Calculated properties

Hg2Zn3Se4Te (010) surface [R3m, no. 160], 6.3 Å film / HSE03 / calculated bandgap: 1.79 eV
Ba2Zn (110) surface [I4/mmm, no. 139], 8.6 Å film / r2SCAN+SOC / calculated bandgap: 0.00 eV
GdBiSO2 [Cm, no. 8] / DFT-PBEsol / calculated bandgap: 1.58 eV
SrLaAgSTe2 (010) surface [Cmcm, no. 63], 7.2 Å film / DFT-r2SCAN / calculated bandgap: 1.64 eV
Ca4IrZn [C2/c, no. 15] / DFT-HSE06 / calculated bandgap: 0.00 eV
gallium mononitride (GaN) [P-6m2, no. 187] / rev-vdW-DF2 / calculated bandgap: 1.26 eV; vs lab value: GaN (adamantine): band gap 3.4 eV (300 K)
Nb2CSTe [P3m1, no. 156], sheet, 1 layer / r2SCAN+D3(BJ) / calculated bandgap: 0.00 eV
BeZn2Se2Te (11-20) surface [P3m1, no. 156], 6.0 Å film / HSE12s / calculated bandgap: 2.72 eV
Al5AsSb4 (100) surface [Imm2, no. 44], 4.3 Å film / DFT-HSE06 / calculated bandgap: 2.14 eV
Pb5SSe2Te2 [Immm], (001) surface, 11.0 Å film / vdW-DF2 / calculated bandgap: 0.19 eV
LaAu4 (001) surface [I4/mmm, no. 139], 9.7 Å film / HISS / calculated bandgap: 0.00 eV
SbSeS [Cm, no. 8] / r2SCAN+D3(BJ) / calculated bandgap: 1.09 eV
La8Al2Ge [C2/m, no. 12] / DFT-HSE06 / calculated bandgap: 0.00 eV
Ca2AgGaN (001) surface [P21/m, no. 11], 7.4 Å film / DFT-r2SCAN / calculated bandgap: 0.00 eV
Pt3TeS5 [Cm, no. 8], sheet, 2 layers / HSE06+D3(BJ) / calculated bandgap: 1.00 eV
TaBSe [R-3m, no. 166], sheet, 1 layer / DFT-r2SCAN / calculated bandgap: 0.00 eV
LaIrAs2 [R-3m, no. 166] / DFT-PBEsol / calculated bandgap: 0.00 eV
CaNi4Ge6 (001) surface [I-42m, no. 121], 4.4 Å film / DFT-HSE06 / calculated bandgap: 0.00 eV
Pb2SeTe [R3m], (11-20) surface, 8.7 Å film / DFT-HSE06 / calculated bandgap: 1.88 eV; vs lab value: bulk PbSe0.5Te0.5 (alloy, Fm-3m): band gap 0.3 eV (300 K, optical gap)
AcTlSe2 (11-20) surface [R-3m, no. 166], 4.5 Å film / DFT-HSE06 / calculated bandgap: 2.86 eV
NbV2Mo (110) surface [P4/mmm, no. 123], 4.3 Å film / HSE12 / calculated bandgap: 0.00 eV
WTi2VC4 (010) surface [C2/m, no. 12], 4.5 Å film / DFT-r2SCAN / calculated bandgap: 0.00 eV
TiTaNiAu (110) surface [P4mm, no. 99], 4.5 Å film / DFT-HSE06 / calculated bandgap: 0.00 eV
Sc4RuZnGa2 (10-10) surface [R-3m, no. 166], 5.3 Å film / DFT-HSE06 / calculated bandgap: 0.00 eV
EuMgBi2 [Fmmm, no. 69] / HSEsol / calculated bandgap: 0.00 eV
TeSe2 [R-3m, no. 166], sheet, 3 layers / TPSS / calculated bandgap: 0.30 eV
PtSbTe [P213], (001) surface, 6.5 Å film / r2SCAN+SOC / calculated bandgap: 0.00 eV
Ti3WRu2 (110) surface [P4/mmm, no. 123], 6.5 Å film / r2SCAN+SOC / calculated bandgap: 0.00 eV
Nb2MnPd [P4/mmm], (110) surface, 4.1 Å film / DFT-PBEsol / calculated bandgap: 0.00 eV
SrSnF6 [Fm-3m] / DFT-r2SCAN / calculated bandgap: 6.70 eV
NbCo2 [P63/mmc] / mTASK / calculated bandgap: 0.00 eV; vs lab value: NbCo2 (MgCu2 type, Fd-3m): band gap 0 eV (a metal, no gap)
Sc2ZrO (11-20) surface [P63/mmc, no. 194], 7.9 Å film / HISS / calculated bandgap: 0.00 eV